{"compound": "R-phase BiFeO3", "method": "LDA+U", "largest local magnetic moment (spin contribution) [Bohr magnetons]": 4.219, "observed": "ordered moment = 3.7 μB (perovskite, for Fe, neutron diffraction)"}
{"compound": "cubic Fe1 La1 O6 Pb1 Ti1", "space_group": "F-43m", "method": "r2SCAN", "largest local magnetic moment (spin contribution) [Bohr magnetons]": 4.099}
{"compound": "rhombohedral Bi2FeAlO6 (bismuth iron aluminum oxide)", "space_group": "R3", "system": "strained +4.5% in shear between [1-100] and [0001]", "method": "SCAN", "largest local magnetic moment (spin contribution) [Bohr magnetons]": 4.103}
{"compound": "orthorhombic VO2 (vanadium oxide)", "space_group": "Pmc21", "system": "(001) plane strained biaxially by +4.5%, remaining dimensions unchanged", "method": "revTPSS", "remark": "not the ground state", "largest local magnetic moment (spin contribution) [Bohr magnetons]": 0.954, "strain energy [meV/atom]": 52.47, "average in-plane stress (tensile positive) [GPa]": 17.83}
{"compound": "monoclinic Cr2 Na3 O6 Sb1", "space_group": "C2/m", "method": "PBE+U", "largest local magnetic moment (spin contribution) [Bohr magnetons]": 3.720}
{"compound": "layered perovskite K2MnF4", "method": "LDA", "largest local magnetic moment (spin contribution) [Bohr magnetons]": 3.972, "observed": "ordered moment = 4.54 μB (K2NiF4 type, single crystal, for Mn, 4.2 K, neutron scattering)"}
{"compound": "tetragonal BaEuTi2O6 (barium europium titanium oxide)", "space_group": "I-42m", "method": "AM05+U", "largest local magnetic moment (spin contribution) [Bohr magnetons]": 6.725}
{"compound": "tetragonal Cs2KNiF5 (cesium potassium nickel fluoride)", "space_group": "P4/mbm", "method": "PBE+U", "largest local magnetic moment (spin contribution) [Bohr magnetons]": 1.780}
{"compound": "Sr3ZrTiRuO9", "space_group": "P3m1", "method": "HSE06", "remark": "doubtful: the run may have ended in a false, metastable or unconverged electronic or spin state", "largest local magnetic moment (spin contribution) [Bohr magnetons]": 1.159}
{"compound": "spinel CdCr2S4", "space_group": "Fd-3m", "system": "spins ferromagnetic", "method": "PBE", "largest local magnetic moment (spin contribution) [Bohr magnetons]": 3.091, "observed": "CdCr2S4 (normal cubic spinel, Fd-3m): ordered moment = 3 μB (single crystal, for Cr, 2 K, SQUID magnetometry)"}
{"compound": "orthorhombic TlCrTaO6 (thallium chromium tantalum oxide)", "space_group": "Ima2", "method": "r2SCAN", "largest local magnetic moment (spin contribution) [Bohr magnetons]": 0.000}
{"compound": "cubic MnV2O4", "method": "LDA", "largest local magnetic moment (spin contribution) [Bohr magnetons]": 4.149, "observed": "ordered moment = 4.2 μB (for Mn, roughly, at 5 K, by neutron diffraction, on a powder)"}
{"compound": "Li2V3NbO8", "space_group": "Cc", "method": "PBE+U", "largest local magnetic moment (spin contribution) [Bohr magnetons]": 1.860}
{"compound": "O3-type NaCrS2", "space_group": "R-3m", "system": "(0001) plane strained biaxially by -3%, remaining dimensions unchanged", "method": "PBEsol", "largest local magnetic moment (spin contribution) [Bohr magnetons]": 2.838, "strain energy [meV/atom]": 19.20, "average in-plane stress (tensile positive) [GPa]": -6.064, "observed": "unstrained NaCrS2 (R-3m): ordered moment = 2.48 μB (for Cr, powder neutron diffraction)"}
{"compound": "cubic perovskite LaCoO3", "system": "at 7.5 gigapascals", "method": "HSEsol", "remark": "doubtful", "largest local magnetic moment (spin contribution) [Bohr magnetons]": 0.006}
{"compound": "rhombohedral NaCr3Al4O12 (sodium chromium aluminum oxide)", "space_group": "R-3", "method": "PBE+U", "largest local magnetic moment (spin contribution) [Bohr magnetons]": 2.730}
{"compound": "monoclinic MnCl2 (manganese chloride)", "space_group": "C2/m", "system": "+2% [100] uniaxial strain, lateral dimensions fixed", "method": "rev-vdW-DF2", "largest local magnetic moment (spin contribution) [Bohr magnetons]": 4.408, "strain energy [meV/atom]": 1.203, "uniaxial normal stress (compression negative) [GPa]": 1.145}
{"compound": "tetragonal F12 Ni1 Sb2", "space_group": "I-42d", "method": "r2SCAN", "largest local magnetic moment (spin contribution) [Bohr magnetons]": 1.810}
{"compound": "orthorhombic NaFeF3 (sodium iron fluoride)", "space_group": "Cmcm", "system": "AFM, alternating (110) planes", "method": "PW91", "largest local magnetic moment (spin contribution) [Bohr magnetons]": 3.676, "observed": "NaFeF3 (Pnma): ordered moment = 4.242 μB (for Fe, powder neutron diffraction)"}
{"compound": "rhombohedral Li2NiMn3O8 (lithium nickel manganese oxide)", "space_group": "R-3m", "system": "(0001) plane strained biaxially by +1%, remaining dimensions unchanged", "method": "PBE", "remark": "not the ground state", "largest local magnetic moment (spin contribution) [Bohr magnetons]": 2.473, "strain energy [meV/atom]": 2.021, "average in-plane stress (tensile positive) [GPa]": 3.196, "observed": "unstrained LiNi0.5Mn1.5O4 (cation-ordered cubic spinel, P4332): ordered moment = 2.8 μB (for Mn, 5 K, neutron powder diffraction)"}
{"compound": "tetragonal Ag2 O5 Si1 V1", "space_group": "P4/nmm", "method": "r2SCAN", "largest local magnetic moment (spin contribution) [Bohr magnetons]": 1.040}
{"compound": "perovskite TlMnF3", "system": "+2.25% [001] uniaxial strain, lateral dimensions fixed", "method": "r2SCAN", "largest local magnetic moment (spin contribution) [Bohr magnetons]": 4.584, "strain energy [meV/atom]": 2.160, "uniaxial normal stress (compression negative) [GPa]": 2.482, "observed": "unstrained TlMnF3 (cubic perovskite, Pm-3m): ordered moment = 4.9 μB (for Mn, 4.2 K, neutron diffraction)"}
{"compound": "rhombohedral F1 Fe1 O3 Zn2", "space_group": "R-3c", "method": "PBE+U", "largest local magnetic moment (spin contribution) [Bohr magnetons]": 4.170}
{"compound": "orthorhombic NaMnZn2F7 (sodium manganese zinc fluoride)", "space_group": "Imma", "method": "PBE+U", "largest local magnetic moment (spin contribution) [Bohr magnetons]": 4.700}
{"compound": "orthorhombic Ag1 Ni1 O4 Si1", "space_group": "P212121", "method": "PBE+U", "largest local magnetic moment (spin contribution) [Bohr magnetons]": 1.830}
{"compound": "Cd3Pr", "space_group": "R-3m", "system": "+2% biaxial strain in the (0001) plane, other dimensions held", "method": "PBE", "largest local magnetic moment (spin contribution) [Bohr magnetons]": 2.189}
{"compound": "MnZn7O8", "space_group": "P3m1", "method": "PBE+U", "largest local magnetic moment (spin contribution) [Bohr magnetons]": 4.570}
{"compound": "cubic Ba1 Ca1 Fe1 Nb1 O6", "space_group": "F-43m", "method": "r2SCAN", "largest local magnetic moment (spin contribution) [Bohr magnetons]": 4.130}
{"compound": "monoclinic K2V8O17 (potassium vanadium oxide)", "space_group": "C2/m", "method": "PBE+U", "largest local magnetic moment (spin contribution) [Bohr magnetons]": 1.230}
{"compound": "tetragonal KEuCr4As4 (potassium europium chromium arsenide)", "space_group": "P4/mmm", "method": "PBE+U", "largest local magnetic moment (spin contribution) [Bohr magnetons]": 6.730}
{"compound": "monoclinic NiVNb2O8 (nickel vanadium niobium oxide)", "space_group": "Cm", "method": "PBE+U", "largest local magnetic moment (spin contribution) [Bohr magnetons]": 1.780}
{"compound": "cubic Nd1 O6 Pb1 Ta1 Zn1", "space_group": "F-43m", "system": "at 20 gigapascals", "method": "B3LYP", "largest local magnetic moment (spin contribution) [Bohr magnetons]": 2.914}